Computed values

Calculations on RbMn4AsSe3 (I4mm, No. 107) with r²SCAN+rVV10 yield a mean atomic volume of 23.8 Å³/atom.

With DFT (r2SCAN), we obtain for Sc2CrBe3 (R-3m, No. 166) a mean atomic volume of 14.2 Å³/atom.

Calculations on CsNi2F8 (P2/m, No. 10) with r²SCAN+U yield a mean atomic volume of 16.2 Å³/atom.

With DFT (r2SCAN), we obtain for EuYBrF4 (P4/nmm, No. 129) a mean atomic volume of 18.6 Å³/atom.

With DFT (r2SCAN), we obtain for MgNi2Sb (Fm-3m, No. 225) a mean atomic volume of 14.3 Å³/atom. Measurements on it find a volume of 13.84 Å³/atom (diffraction).

Calculations on Cs4BaU3O12 (R-3m, No. 166) with DFT (r2SCAN) yield a mean atomic volume of 18.7 Å³/atom.

With r²SCANh, we obtain for LiCaN (F-43m) a mean atomic volume of 13.9 Å³/atom.

With DFT (r2SCAN), we obtain for KBa2Ta3O10 (I4mm, No. 107) a mean atomic volume of 15.0 Å³/atom.

With DFT (r2SCAN), we obtain for Na3HgF5 (Cmmm) a mean atomic volume of 13.9 Å³/atom.

With DFT (r2SCAN), we obtain for MgRh2P2 (P3221, No. 154) a mean atomic volume of 16.7 Å³/atom.

With DFT (r2SCAN), we obtain for NaCa2GdS4 (I4/mmm, No. 139) a mean atomic volume of 22.9 Å³/atom.

Calculations on Be2(BO3)Br (C2) with r²SCAN+rVV10 yield a mean atomic volume of 13.2 Å³/atom.

With r²SCAN+U, we obtain for Ba5Co5O14 (C2, No. 5) a mean atomic volume of 13.8 Å³/atom.

Calculations on YMo2Ga4 (I4/mmm, No. 139) with DFT (r2SCAN) yield a mean atomic volume of 16.8 Å³/atom.

Calculations on La2MnP2F2 (P-4m2, No. 115) with DFT (r2SCAN) yield a mean atomic volume of 19.4 Å³/atom.

With r²SCAN+rVV10, we obtain for Na2CrO4 (Cmcm, No. 63) a mean atomic volume of 13.2 Å³/atom. In the lab, it shows a volume of 13.84 Å³/atom (diffraction).

Calculations on Sb4H3Cl9 (Pm) with r²SCAN+D4 yield a mean atomic volume of 26.3 Å³/atom.

Calculations on ThTiF8 (P4/nbm) with r²SCAN+rVV10 yield a mean atomic volume of 14.3 Å³/atom.

Calculations on dolomite-type MgSn(BO3)2 with hybrid DFT (HSE06) yield a mean atomic volume of 9.6 Å³/atom. In the lab, it shows a volume of 9.55 Å³/atom (diffraction).

With r²SCAN+rVV10, we obtain for Cd3GaSb3 (C2221) a mean atomic volume of 29.3 Å³/atom.

With DFT (r2SCAN), we obtain for Cr4O11 (P1, No. 1) a mean atomic volume of 15.8 Å³/atom.

Calculations on NaAcTc2O6 (Pmma, No. 51) with r²SCAN+rVV10 yield a mean atomic volume of 12.3 Å³/atom.

With DFT (r2SCAN), we obtain for Ta3BeN (Cmcm, No. 63) a mean atomic volume of 13.1 Å³/atom.

Calculations on HgSO4 (Pmn21, No. 31) with r²SCANh yield a mean atomic volume of 12.7 Å³/atom. When it is measured, the volume is 12.65 Å³/atom (diffraction).